Task: estimate the r2SCAN result for CoNi3GaGe3 (Pmn21).
Answer: shear modulus G 68 GPa and modulus of elasticity in tension 176 GPa

Q: What does r2SCAN give for Li5 Nb8 O16 (P3̄m1)?
A: The shear modulus G is 65 GPa and the modulus of elasticity in tension is 163 GPa.

Q: What does r2SCAN give for SrLaZnSbO6 (Pc)?
A: The shear modulus G is 62 GPa and the modulus of elasticity in tension is 163 GPa.

Task: estimate the r²SCAN+U result for Ca1 Cd1 Fe1 Ga1 O5 (P2₁2₁2₁).
Answer: shear modulus G 60 GPa and modulus of elasticity in tension 159 GPa

Task: estimate the PBEsol result for hexagonal Ti₅Si₃.
Answer: shear modulus G 100 GPa and modulus of elasticity in tension 245 GPa
As measured, Ti5Si3 (P63/mcm) has a shear modulus of 96 GPa (single crystal, Hill average of elastic constants measured by resonance) and a Young's modulus of 225 GPa (Mn5Si3 type).

Q: What does r2SCAN give for Li2 Ni3 O8 Zn1 (P2₁3)?
A: The shear modulus G is 67 GPa and the modulus of elasticity in tension is 176 GPa.

Task: estimate the r2SCAN result for Ca1 Ir4 O18 Sr5 (Pc).
Answer: shear modulus G 25 GPa and modulus of elasticity in tension 62 GPa

Task: estimate the r2SCAN result for Ba2Si (P-62m).
Answer: shear modulus G 13 GPa and modulus of elasticity in tension 34 GPa